Crystal; Space group; System; Functional; Volume [Å³ per atom]; measured
ordered GaP0.25As0.25Sb0.5; P1; +0.75% [100] uniaxial strain; PBE; 26.1; -
wurtzite cadmium monoxide; P63mc; -; PBE; 17.2; CdO (Fm-3m): volume = 12.95 Å³/atom (diffraction)
CsInSn2O6; P4/mmm; -; SevenNet-l3i5 (machine-learned potential); 14.1; -
Hg2ZnTe3; C2; biaxial ε_∥ = -2%, (100) plane; PBEsol; 27.8; -
alpha-gallium mononitride; -; biaxial ε_∥ = +2%, (0001) plane; r2SCAN; 11.7; unstrained GaN (P63mc): volume = 11.52 Å³/atom (diffraction)
Pb2BiTaO6; Pmm2; -; LDA; 16.2; -
elemental iron (Fe); Fm-3m; -; PBEsol; 9.9; volume = 11.58 Å³/atom (diffraction)
MgPbHfTiO6; F-43m; -; r2SCAN; 12.6; -
TaRu3; Pm-3m; -; PBEsol; 14.3; -
AgCrHfS4; P2/m; -; PBEsol; 19.3; -
ordered Hf0.5Ti0.5WO4; P2/m; -; PBEsol; 11.3; -
TiHf2SiO8; Pm; -; SevenNet-0+D3(BJ) (machine-learned potential); 10.8; -
Ta2O5; Pmm2; -2% biaxial strain in the (001) plane; PBE; 12.4; unstrained Ta2O5 (Pmmm): volume = 12.73 Å³/atom (diffraction)
MoTe2; P21/m; -; r²SCAN+D3(BJ); 25.7; MoTe2 (P63/mmc): volume = 24.96 Å³/atom (diffraction)
ZrPtS4; P2/m; biaxial ε_∥ = -0.75%, (100) plane; r²SCAN+D3(BJ); 20.4; -
VHfSiN; R3m; -; PET-MAD-S 1.6 (machine-learned potential); 13.2; -
Ca2AlBiO6; Fm-3m; at a pressure of 6 GPa; PET-MAD-S 1.6 (machine-learned potential); 11.7; -
ordered In0.6Ga0.4P; R3m; -1.5% [11-20] uniaxial strain; PBEsol; 23.1; -
RuPdGe2; P21; +2.4% biaxial strain in the (001) plane; MACE-MPA-0 (machine-learned potential); 15.3; -
La2FeAlO6; P4/mmm; -; PBEsol; 10.9; -
ordered PbHf0.5Ti0.5O3; R3m; -; PBEsol; 13.1; -
ordered Zr0.25Ti0.75MoSi2; C2; -1.5% [100] uniaxial strain; PBEsol; 14.9; -
PtNiSi2; P4mm; +3% uniaxial strain along [100]; PBEsol; 13.0; -
tungsten triselenide (WSe3); P-421m; -; r2SCAN; 39.2; -